Simulation summary

Task: estimate the PET-OMat-S+D3(BJ) (machine-learned potential) result for alpha-cristobalite-like CO2 (space group P41212).
Answer: volume 8 Å³/atom
In experiments on CO2 (Pa-3), the volume is 14.82 Å³/atom (150 K, diffraction).

Task: estimate the r2SCAN+SOC result for W2MoSi6 (space group C2/m).
Answer: volume 13 Å³/atom

Task: estimate the PBEsol result for YScTa2Ga4As4 (space group C222).
Answer: volume 17 Å³/atom

Task: estimate the PET-OMat-S (machine-learned potential) result for 15R-SiC ((0001) plane strained biaxially by +1%).
Answer: volume 11 Å³/atom
As measured, unstrained SiC (P3m1) has a volume of 10.34 Å³/atom (diffraction).

Task: estimate the PBE result for Au2PbS3 (space group Cc) (+1% uniaxial strain parallel to [010]).
Answer: volume 35 Å³/atom

Q: What does r2SCAN give for Li2N2S3O3 (space group C2) (+2% uniaxial strain parallel to [100])?
A: The volume is 15 Å³/atom.

Q: What does MACE-MPA-0+D3(BJ) (machine-learned potential) give for ScInO3 (space group R3c)?
A: The volume is 12 Å³/atom.

Task: estimate the PBE+D3(BJ) result for CrB-type CaSi (space group Cmcm).
Answer: volume 23 Å³/atom
When CaSi (Cmcm) is measured, the volume is 24.22 Å³/atom (diffraction).

Task: estimate the PBE+D3(BJ) result for CoNiO4 (space group R-3m).
Answer: volume 10 Å³/atom

Q: What does revPBE give for HfNb2O6 (space group C222)?
A: The volume is 24 Å³/atom.

Task: estimate the r2SCAN result for CsCl-type IrGa.
Answer: volume 14 Å³/atom
When it is measured, the volume is 13.55 Å³/atom (diffraction).

Q: What does PBEsol give for Zn3HgSTe3 (space group P3m1)?
A: The volume is 27 Å³/atom.

Q: What does PET-MAD-S 1.6 (machine-learned potential) give for PbSnCSe (space group R3m) (under 2 GPa pressure)?
A: The volume is 25 Å³/atom.

Q: What does LDA give for CoPd3GeSi3 (space group Pm)?
A: The volume is 14 Å³/atom.

Task: estimate the WC result for BaSrTi2O6 (space group Fm-3m).
Answer: volume 12 Å³/atom

Q: What does PET-OMat-S (machine-learned potential) give for Mo2GaC MAX phase (space group P63/mmc) ((0001) plane strained biaxially by -0.75%)?
A: The volume is 13 Å³/atom.

Q: What does PBEsol give for cubic ReO3 (remark: doubtful)?
A: The volume is 13 Å³/atom.
In experiments on ReO3 (Pm-3m), the volume is 13.02 Å³/atom (diffraction).

Task: estimate the PBEsol result for HfRhGe (space group P-62m).
Answer: volume 16 Å³/atom

Task: estimate the LDA result for B2 TiRu (space group Pm-3m).
Answer: volume 14 Å³/atom
In experiments on TiRu (Pm-3m), the volume is 14.47 Å³/atom (diffraction).

Task: estimate the PBE result for ordered Ga0.6Al0.4P (space group R3m).
Answer: volume 21 Å³/atom

Task: estimate the PBEsol result for zinc-blende Si0.5Ge0.5.
Answer: volume 21 Å³/atom

Task: estimate the PET-MAD-S 1.6 (machine-learned potential) result for PtCoO2 delafossite (under 3 GPa pressure).
Answer: volume 10 Å³/atom

Q: What does SevenNet-l3i5 (machine-learned potential) give for Co2MnGe (space group Fm-3m)?
A: The volume is 12 Å³/atom.

Task: estimate the PET-MAD-S 1.6 (machine-learned potential) result for Cd3SnSe2Te2 (space group Pmmm).
Answer: volume 27 Å³/atom

Q: What does PBE give for NaLiNb2O6 (space group R3)?
A: The volume is 12 Å³/atom.

Q: What does PBE give for CuAu-ordered Ga0.5Al0.5N?
A: The volume is 11 Å³/atom.

Q: What does PBEsol give for ordered Ba0.5Sr0.5ZrO3 (space group Fm-3m)?
A: The volume is 14 Å³/atom.

Q: What does r2SCAN give for Pt2Cu3Al5 (space group P4/mmm) ((001) plane strained biaxially by -0.75%)?
A: The volume is 14 Å³/atom.

Task: estimate the r2SCAN result for NiSc (space group Pm-3m).
Answer: volume 16 Å³/atom
In the lab, NiSc (Pm-3m) shows a volume of 15.94 Å³/atom (diffraction).

Q: What does PW91 give for α-Co (space group P63/mmc)?
A: The volume is 11 Å³/atom.
In experiments on Co (P63/mmc), the volume is 11.08 Å³/atom (diffraction).

Task: estimate the PET-OMat-S (machine-learned potential) result for RhCo4Ni (space group P3m1) (under 2 GPa pressure).
Answer: volume 11 Å³/atom

Q: What does PBE give for TiO2-II (space group Pbcn) (+1.6% uniaxial strain along [001])?
A: The volume is 11 Å³/atom.
In experiments on unstrained TiO2 (P42/mnm), the volume is 10.39 Å³/atom (diffraction).